Computed values

MoOS in Cmmm by PET-OMAD-S (machine-learned potential) -> volume 14.0 Å³ per atom
Ca2SnO4 (calcium orthostannate) in #55, +3.6% [100]/[010] shear strain by HSE06@PBE -> calculated smallest direct gap 4.521 eV; vs observed: unstrained Ca2SnO4 (Pbam): band gap = 5.05 eV
Al2InGa3N6 in #157 by PET-OMat-S (machine-learned potential) -> formation energy -0.73 eV per atom
Cu2AuCl3 in P-3m1 by PBEsol -> formation energy -0.14 eV per atom
InNbC2 in #156, P3m1-ordered, unlike-pair fraction 25% by PBE (remark: doubtful: it includes the strain energy of another functional's geometry) -> energy relative to the P63mc order 57.09 meV/atom
ordered W0.5Mo0.5S3 in #38, under biaxial strain of +3% in the (001) plane by rVV10 -> volume 22.6 Å³ per atom
Hf2CSi in #166 by PBE -> volume 15.6 Å³ per atom
rutile (titanium dioxide) by LDA (remark: doubtful: it includes the strain energy of another functional's geometry) -> formation energy -3.42 eV per atom; vs observed: formation enthalpy = -226 kcal/mol (rutile, 298 K)
VOBr (vanadium(III) oxybromide), two-dimensional crystal, with the lattice vectors of TiOBr by r2SCAN -> largest spin moment on one atom 1.882 μB
CrTiNbN3 in P-3m1, P-3m1 order with 33% unlike pairs by PBEsol (remark: doubtful) -> magnetic moment 0.37 μB per atom
AuCu3Sn4 in #51, (001) biaxial strain, ε∥ = +2%, ε⊥ = 0 by r2SCAN -> mean distance to the nearest neighbour 2.698 Å, shortest distance from Au to its first shell of neighbours 2.670 Å, longest distance from Au to its first shell of neighbours 2.961 Å
PbH2GeO4 in #122, at a pressure of 6 GPa by LDA -> calculated smallest direct gap 4.000 eV
Tb2FeGa8 in #123 by PBE -> lattice constant a 4.250 Å, lattice constant c 11.22 Å
Pd3P2S8 (palladium thiophosphate) in #164, under biaxial strain of -1% in the (0001) plane by PET-OMat-S+D3(BJ) (machine-learned potential) -> volume 21.4 Å³ per atom; vs observed: unstrained Pd3P2S8 (P-3m1): volume = 22.54 Å³/atom (diffraction)
ordered InCl0.5I0.5 in #38 by rVV10 -> formation energy -0.88 eV per atom
Ti2Si3C5 in #156 by PET-OMat-S (machine-learned potential) -> bulk modulus 181 GPa